Computed values

RbI$_5$ [Cc] | r²SCAN+rVV10 | ΔE$_f$: -0.57 eV/atom
K$_2$Pb$_2$S$_3$ [I2$_1$3] | r2SCAN meta-GGA | volumetric mass density: 4.35 g/cm³ | atomisation energy per atom: 3.27 eV/atom
Si-wadeite (potassium tetrasilicate) | r2SCAN meta-GGA | atomic volume: 12.0 Å3/atom; vs lab value: volume = 12.00 Å³/atom (diffraction)
Y7Sn3C2 [I4/mmm], (001) surface | learned potential, on a structure that it relaxed and DFT didn't | MLIP adsorption energy of N (MLIP-relaxed structure, no DFT relaxation): -0.79 eV
crystal of GaN grown at anion share 1 and a temperature of 920 °C, with magnesium doping of 10^15 per cm³ | HSE (33% exact exchange) | acceptor binding energy: 0.461 eV
AlGa$_3$P$_4$/Si with an anion-terminated interface at +0% strain | DFT (PBEsol) | magnitude of the lattice strain in the barrier layer: 0.220 %
CuSe2 [Pnnm] | r2SCAN meta-GGA | ΔE$_f$: -0.13 eV/atom; vs lab value: formation enthalpy = -43.1 kJ/mol, or -0.149 eV per atom (at 298 K, by calorimetry)
BaCeN$_2$ [R$\bar{3}$m], U: 5, valence: 4 | r²SCAN+U, with Ce⁴⁺ and U = 5 eV | lowest-lying empty 4f level position calculated with r2SCAN + Hubbard U: 1.9 eV
Ni$_2$ZnSi$_2$ [P$\bar{3}$m1] | r2SCAN meta-GGA | ΔE$_f$: -0.38 eV/atom
(100) TaOBr$_2$ surface [C2/m] | HSE06, with the vacuum from r²SCAN+rVV10 | HSE06 ionisation potential (IP): 5.96 eV | EA (HSE06, most stable surface): 4.15 eV
K$_3$Ir$_4$Ge$_4$ [I$\bar{4}$3m] | r²SCAN+rVV10 | net spin moment: 0.00 Bohr magnetons per atom
CsCuSnF6 [I-4m2] | r2SCAN meta-GGA | volumetric mass density: 4.10 g/cm³ | formation energy with respect to competing phases: 108 meV/atom | atomisation energy per atom: 3.91 eV/atom
CsIn2F7 [Cmmm] | r2SCAN meta-GGA | atomic volume: 15.8 Å3/atom
CsCuTeS$_3$ [P2$_1$3] | r²SCAN+rVV10 | atomic volume: 31.1 Å3/atom
SnS, doped with 10^18.46 cm⁻³ Na, grown at 250 °C with anion share 1 | r²SCAN | log10 of the p-type carrier density in 1/cm³: 19.24 | solute supersaturation Δμ: -0.263 eV
lead uranate [R$\bar{3}$m] | r2SCAN meta-GGA | atomic volume: 14.1 Å3/atom